| Formula | Space group | System | Functional | Remark | Result | measured |
|---|---|---|---|---|---|---|
| LaCuHfS4 | Imma | - | r²SCAN | - | ρ 5.132 g/cc; mean distance to the closest neighbouring atom 2.486 Å; a 7.506 Å; unit cell dimension b 7.970 Å; lattice parameter c 11.02 Å; average La-site bond length (6 nearest neighbors) 2.835 Å | - |
| iron monoboride (FeB) | Cmcm, no. 63 | +2.4% (001) biaxial strain | r²SCAN | - | maximum distance from Fe to its first-shell neighbors 2.245 Å; (001) out-of-plane strain -1.369 % | - |
| Ir₃Ga₂Al | P4/mmm, no. 123 | +0.75% (001) biaxial strain | PBEsol | doubtful: the average over energy may be far from the value at the Fermi level itself, and can even change the other way | electronic density of states near the Fermi level (within about 0.2 eV) 0.422 states/eV per atom | - |
| Y₂ZrIn₂ | Immm, no. 71 | - | r²SCAN | - | formation energy -0.41 eV/atom | - |
| FrRbCu₂Te₂ | C2/m, no. 12 | - | HSE06 | - | a 7.835 Å; unit cell dimension b 4.529 Å; lattice parameter c 11.31 Å; ρ 5.716 g/cc; mean distance to the closest neighbouring atom 3.024 Å; average distance from Cu to its 3 nearest neighbors 2.613 Å | - |
| Nb4B2SnTe | P-6m2 | -2.4% uniaxial strain along [11-20] | r²SCAN | - | volume 16.5 Å³ per atom | - |
| Mg₂MnHgTe₄ | P3m1, no. 156 | - | r²SCAN | not the ground state | formation energy -0.72 eV/atom | - |
| indium(III) antimonide-I | - | [110] axis strained uniaxially by -2% | PBEsol | - | volume 34.3 Å³ per atom | unstrained InSb (F-43m): volume = 33.85 Å³/atom (diffraction) |